alpha-Al2O3 by revTPSS => isotropic shear modulus 155 GPa, isotropic Young's modulus 383 GPa, isotropic Poisson's ratio 0.237, elastic constant C11 470 GPa, elastic constant C12 156 GPa, elastic constant C13 116 GPa; vs experiment: shear modulus = 145 GPa (ceramic, 99% alumina, sintered, not fully dense, sonic method), Young's modulus = 380 GPa (corundum, synthetic), Poisson's ratio = 0.25 (ruby), C11 = 495 GPa (sapphire, 293 K), C12 = 162.8 GPa (trigonal (rhombohedral), single crystal), C13 = 111 GPa (trigonal (-3m), single crystal)
rock-salt LaS by revTPSS => volume 25.2 Å³/atom; vs experiment: volume = 25.08 Å³/atom (diffraction)
monoclinic TeCl4 (C2/c, No. 15) by revPBE (remark: it relaxed far from the starting structure) => energy of formation -0.61 eV/atom; vs experiment: formation enthalpy = -77.4 kcal/mol (298 K)
ceria (CeO2) (Fm-3m, No. 225) by PBE+D3 => bulk modulus 181 GPa; vs experiment: bulk modulus = 230 GPa (fluorite, pressure derivative 4, diamond anvil cell compression)
orthorhombic Fe4O5 (Cmcm, No. 63) by HSE06 hybrid DFT => net moment 0.51 μB/atom
tetragonal InPS4 (I-4, No. 82) by r2SCAN meta-GGA => lattice constant a 5.766 Å, lattice constant c 9.006 Å; vs experiment: a = 5.623, c = 9.058 Å (diffraction)
alpha-CsCl (Pm-3m) by vdW-DF-cx (remark: without LO-TO splitting) => top optical phonon 100 cm-1; vs experiment: CsCl (Pm-3m): highest zone-centre phonon = 101 cm⁻¹ (film, far-infrared transmission)
delafossite CuFeO2 (R-3m) by DFT (PBE) (remark: in its own antiferromagnetic order) => net moment 0.00 μB/atom; vs experiment: saturation moment per atom = 1.25 μB (delafossite, rhombohedral, powder, in a saturating field, 8 K, pulsed-field magnetization)
KPb2Cl5 (P21/c) by BEEF-vdW => lattice constant a 9.048 Å, lattice constant b 8.355 Å, lattice constant c 12.841 Å, cell angle β 90.56 degrees
orthorhombic BaGd2ZnO5 (Pnma, No. 62) by r2SCAN+rVV10 => energy of formation -3.16 eV/atom
monoclinic SrSeO4 (P2_1/c, No. 14), r2SCAN-optimized structure by G₀W₀@r2SCAN, plus r2SCAN's shift by spin-orbit coupling => calculated band gap 7.39 eV
pyrophanite (MnTiO3) by MS2 => lattice constant a 5.110 Å, lattice constant c 14.212 Å; vs experiment: a = 5.155, c = 14.18 Å (pyrophanite, ilmenite type, 298 K, X-ray diffraction)
zinc-blende GaAs (F-43m) by r2SCAN+D4 (remark: without LO-TO splitting) => top optical phonon 269 cm-1; vs experiment: highest zone-centre phonon = 269 cm⁻¹ (far-infrared ellipsometry)
trogtalite (CoSe2) by r2SCAN+rVV10 => volume 16.7 Å³/atom; vs experiment: volume = 16.76 Å³/atom (diffraction)
zincospiroffite (Zn2Te3O8) by r2SCANh => static permittivity 16.3; vs experiment: static permittivity = 16.2 (monoclinic, ceramic, microwave)
diamond cubic Si by DFT (PBE) => lattice constant a 5.471 Å; vs experiment: a = 5.43 Å (face-centred cubic)
Tl (P63/mmc) by r2SCAN+D4 => volume 29.6 Å³/atom; vs experiment: volume = 28.57 Å³/atom (297 K, diffraction)
ZrIr (Pm-3m) by HSEsol => volume 17.4 Å³/atom; vs experiment: volume = 18.26 Å³/atom (diffraction)
Ca2AlTaO6 (P21/c) by r2SCAN meta-GGA => lattice constant a 5.361 Å, lattice constant b 5.423 Å, lattice constant c 9.299 Å, cell angle β 125.07 degrees
monoclinic LiYbW2O8 (P2/c, No. 13) by HSE06+D3 => spin moment of Yb 0.98 μB
scheelite-type BaMoO4 (I4_1/a, No. 88) by r2SCANh => calculated band gap 5.44 eV; vs experiment: band gap = 4.43 eV (Urbach fit of absorption edge)
merenskyite (PdTe2) by revPBE+D3 => lattice constant a 4.023 Å, lattice constant c 4.969 Å; vs experiment: a = 4.03, c = 5.12 Å
monoclinic CrF2 (P2_1/c, No. 14) by revPBE+D3 (remark: D3 may have made this false) => spin moment of Cr 3.02 μB; vs experiment: ordered moment = 4 μB (distorted rutile, for Cr)
fcc Ca by vdW-DF3-opt2 => isotropic shear modulus 7.15 GPa, isotropic Young's modulus 18.9 GPa, isotropic Poisson's ratio 0.319, elastic constant C11 22.4 GPa, elastic constant C12 14.9 GPa, elastic constant C13 14.9 GPa; vs experiment: shear modulus = 7.9 GPa, Young's modulus = 20 GPa (fcc), Poisson's ratio = 0.305, C11 = 27 GPa, C12 = 18.2 GPa
lanthanum orthoferrite (LaFeO3) by r2SCANh => energy of formation -2.88 eV/atom; vs experiment: formation enthalpy = -1374 kJ/mol (298 K)
tetragonal K3NaSn3Se8 (P4/nbm, No. 125) by r2SCANh => lattice constant a 8.230 Å, lattice constant c 13.773 Å
rutile MnF2 (P4_2/mnm, No. 136) by r2SCAN meta-GGA => isotropic shear modulus 29.3 GPa, isotropic Young's modulus 79.8 GPa, isotropic Poisson's ratio 0.364, elastic constant C11 110 GPa, elastic constant C12 89.8 GPa, elastic constant C13 80.1 GPa; vs experiment: shear modulus = 30.8 GPa (rutile, 298 K, Hill average from single-crystal elastic constants, ultrasonic pulse), Poisson's ratio = 0.343 (rutile, 298 K, Hill average from single-crystal elastic constants, resonance), C11 = 105 GPa (single crystal, 200 K, ultrasonic velocity), C12 = 82 GPa (single crystal, 200 K, ultrasonic velocity), C13 = 71 GPa (rutile, single crystal, resonance frequency)
1T-ZrS2 by BLYP (remark: it relaxed far from the starting structure) => highest phonon at Γ with LO-TO splitting 318 cm⁻¹
orthorhombic BiCu3S3 (P2_12_12_1, No. 19) by rVV10 (remark: without LO-TO splitting) => top optical phonon 329 cm-1; vs experiment: BiCu3S3 (P212121): highest zone-centre phonon = 331 cm⁻¹ (film, Raman)
PdGa (P213) by PBE0 => energy of formation -0.83 eV/atom; vs experiment: formation enthalpy = -143 kJ/mol (give or take 0.024, by high-temperature direct synthesis calorimetry)
orthorhombic perovskite NaOsO3 by r2SCAN meta-GGA => calculated band gap 0.63 eV; vs experiment: band gap = 0.1 eV (extrapolated to 0 K, by optical conductivity)
CeTe3 (Cmcm) by optB88-vdW => volume 31.9 Å³/atom; vs experiment: CeTe3 (Ama2): volume = 31.13 Å³/atom (diffraction)